First-principles data

When GeScInS4 [R3m] is calculated with rVV10, the ΔE$_{f}$ is -1.04 eV per atom.
When CaGa$_{2}$P$_{2}$ [No. 194] (under biaxial strain of +2.4% in the (0001) plane) is calculated with revPBE (remark: without LO-TO splitting), the highest optical phonon frequency at Γ is 300 1/cm.
As measured, unstrained ZrFe2 (Fd-3m) has an ordered moment of 2.11 μB (single crystal, for Fe, 4.2 K, polarized and unpolarized neutron diffraction). We ran r²SCAN on ZrFe$_{2}$ [No. 227] (lattice fixed to that of ZrV$_{2}$) and found that its N(E) within ~0.2 eV of E$_{F}$ is 0.598 states/eV per atom, its spin polarisation in the vicinity of the Fermi level is 13.05 % and its maximum local spin moment is 2.678 μ_B.
When ordered SnS$_{0.5}$Se$_{1.5}$ [No. 156] is calculated with PBE+D3(BJ), the volume per atom is 24.8 A^3/atom.
We ran GGA-PBEsol on ordered Ge$_{0.25}$Si$_{0.75}$ [No. 115] (under biaxial strain of +3% in the (100) plane) and found that its volume per atom is 21.7 A^3/atom.
When a freestanding sheet of MoO$_{3}$ (biaxial strain ε$_{∥}$ = +1%) is calculated with HSE06@PBE, the ionization potential is 9.64 eV.
When Ba$_{2}$BiTaO$_{6}$ [No. 148] is calculated with SevenNet-l3i5 (machine-learned potential), the volume per atom is 16.2 A^3/atom.
When TeI$_{2}$ [No. 136] is calculated with r2SCAN+D3(BJ), the D$_{calc}$ is 4.294 g/cm³, the mean nearest-neighbor separation is 2.986 Å, the lattice parameter a is 8.488 Å, the lattice constant c is 4.094 Å and the average Te-site bond length (4 nearest neighbors) is 2.986 Å.
When Ti$_{3}$Co$_{3}$Ge$_{2}$Si [No. 189] (-4.5% biaxial strain parallel to (0001), zero out-of-plane strain) is calculated with GGA-PBEsol, the magnetic moment is 0.00 μB per atom.
We ran GW (G0W0@PBEsol) on Tl$_{3}$AsS$_{3}$ [No. 160] (at 1.5 GPa) and found that its calculated band gap is 0.96 eV.
We ran GGA-PBE on Li$_{2}$PTaO$_{6}$ [No. 146] and found that its volume per atom is 10.0 A^3/atom.
Measurements on KBiS2 (R-3m) find a band gap of 1.55 eV (powder, diffuse reflectance). We ran HSEsol on α-NaFeO2-type KBiS$_{2}$ and found that its calculated band gap is 2.00 eV.